DFT results

compound, symmetry, case, measured, theory, remark, volume per atom [Å^3/atom]
Ta2Ag, Cmmm, -, -, PET-MAD-S 1.6 (machine-learned potential), -, 17.6
ScCuCr2S4, P4/mmm, -, -, PET-OMat-S (machine-learned potential), -, 16.4
hcp Sn, "P63/mmc, no. 194", -, "Sn (I41/amd): volume 27.06 Å³/atom (298 K, diffraction)", r2SCAN, doubtful, 27.0
Al2GaP3, "P3m1, no. 156", (0001)-plane biaxial strain: -0.8%, -, GFN1-xTB (tight binding), -, 21.5
Ge3N4, I-43d, -, -, PET-MAD-S 1.6 (machine-learned potential), -, 11.2
ordered Na0.75Li0.25Cl0.75I0.25, "R3m, no. 160", (0001)-plane biaxial strain: +1%, -, LDA, -, 22.0
MnZnSeS, "P3m1, no. 156", (0001)-plane biaxial strain: -1.6%, -, MACE-MPA-0 (machine-learned potential), -, 22.7
Hg2ZnTe3, C2, -, -, PBE, -, 31.8
ordered RuGe0.5Si0.5, "Pmn21, no. 31", (001)-plane biaxial strain: +1%, -, MACE-MPA-0 (machine-learned potential), -, 14.6
HfZrTiN3, Imm2, -0.75% biaxial strain in the (001) plane, -, rev-vdW-DF2, -, 11.0
Mo2S3, "P21/m, no. 11", (100)-plane biaxial strain: +1.2%, unstrained Mo2S3 (P21/m): volume 16.48 Å³/atom (diffraction), PBE, -, 17.0
ordered Hf0.75Zr0.25S0.75Se1.25, "P3m1, no. 156", -, -, PBE+D3(BJ), -, 23.2